Simulation summary

- RuNiCuAl₃ in P3m1, neutral Va_{Cu}, 36-atom cell, from the pure elements: PET-OMat-S (machine-learned potential) formation energy 0.27 eV
- hexagonal La2O3 in P-3m1, Se substituting for O (4-fold site), 1 in 27: MACE-MPA-0+D3(BJ) (machine-learned potential) substitution energy 5.01 eV
- BiAsS₃(001) in Pnma, 13.0 Å film: r2SCAN+rVV10 calculated band gap 1.10 eV
- TaW₂SnS₈ in P3m1: r2SCAN+rVV10 density of states within about 0.4 eV of the Fermi level 0.205 states/eV per atom
- WMoS₃Se in Pmn2₁, two-dimensional crystal, 1 layer: HSE06+BSE binding energy of the lowest direct exciton 0.524 eV, energy of the lowest bright exciton 1.768 eV
- Mg₈Sb₃AsN₂ in Amm2: vdW-DF3-opt2 density of states within about 0.4 eV of the Fermi level 0.406 states/eV per atom
- Ca₂IrB in R3m, neutral Va_{Ir}, 28-atom cell: GGA-PBEsol density of states within about 0.4 eV of the Fermi level 0.614 states/eV per atom
- Cs3F2Cl in P-3m1, (10-10) surface, 3.8 Å film: r2SCAN+rVV10 electron affinity 0.51 eV
- Fr₄RbBr₅ in Immm: r²SCAN formation energy -2.04 eV/atom
- Ni₂In₃ in P3̄m1, vanadium substitutional on Ni, 1 in 12: r²SCAN (remark: doubtful) net spin moment of the cell 2.944 μB
- MoCo₂Al in P4/mmm: PET-OMat-S (machine-learned potential) elastic constant C44 160.6 GPa, Poisson's ratio (Hill average) 0.255, longitudinal speed of sound in a polycrystal 6.719 km/s, transverse speed of sound in a polycrystal 3.855 km/s, elastic Debye temperature 553.2 K
- CrZrTaC₃(010) in Imm2, 8.9 Å film: r²SCAN net magnetic moment 0.39 μB/atom
- Y₅PdCu₄(101) in P4/mmm, 10.1 Å film: GGA-PBEsol density of states within about 0.2 eV of the Fermi level 0.760 states/eV per atom
- Pd₃MnPtNi₇ in Pmm2: r²SCAN net magnetic moment 0.89 μB/atom
- Si3CGe2 in P3m1, neutral Ge vacancy (site 2 of 2), 24-atom cell: rSCAN density of states within about 0.4 eV of the Fermi level 0.237 states/eV per atom
- BaSr3Mg4Ag4 in Amm2: PET-OMat-S (machine-learned potential) bulk modulus 27 GPa
- Ba2MgMoO6 in Fm-3m: r²SCAN volume 13.3 Å³/atom
- TiTe in P4/nmm, two-dimensional crystal, 4 layers: HSE06+D3(BJ) work function 3.83 eV
- Ag₂SiSe₃ in P2₁/c: GGA-PBEsol volume 23.3 Å³/atom
- D019 MoIr₃, Si_{Ir}, 1 in 18: r2SCAN+rVV10 density of states within about 0.4 eV of the Fermi level 0.640 states/eV per atom
- MgB7 in Imma, Sn substituting for B (site 5 of 5), 1 in 56: r²SCAN substitution energy 6.83 eV
- Ba₄B₂N₄O in Cmce, Ge_{B}, 1 in 8: HSE substitution energy 4.39 eV
- CrIr₃ in Pm3̄m, vanadium substitutional on Ir, 1 in 24: MACE-MPA-0 (machine-learned potential) substitution energy -0.24 eV
- Li₂SiO₃ in Cmc2₁: r²SCAN volume 9.7 Å³/atom; vs experimental value: volume = 9.83 Å³/atom (298 K, diffraction)